Al4TeSeS2 in #156
functional: DFT (LDA)
volume: 23.7 Å³ per atom

Cu3PS4 in Pm, +1.6% biaxial strain in the (001) plane
functional: DFT-PBEsol
volume: 17.2 Å³ per atom
observed: unstrained Cu3PS4 (Pmn21): volume = 17.52 Å³/atom (diffraction)

Zn2Cd3S3Se2 in #160
functional: Stillinger-Weber (force field)
volume: 24.0 Å³ per atom

TiCsOSe in #25
functional: DFT-PBE
volume: 27.6 Å³ per atom

sodium metagermanate in #36, at 20 GPa
functional: AM05
volume: 9.9 Å³ per atom
observed: Na2GeO3 (Cmc21) at ambient pressure: volume = 13.78 Å³/atom (diffraction)

rhombohedral dibismuth triselenide
functional: MACE-MPA-0+D3(BJ) (machine-learned potential)
volume: 28.3 Å³ per atom
observed: volume = 28.38 Å³/atom (diffraction)

Bi3Ga2In in #156, -1.6% isotropic strain within the (0001) plane
functional: DFT-PBEsol
volume: 33.1 Å³ per atom

ZrGeSi2O8 in #143, at 8 GPa
functional: DFT (r2SCAN)
volume: 15.6 Å³ per atom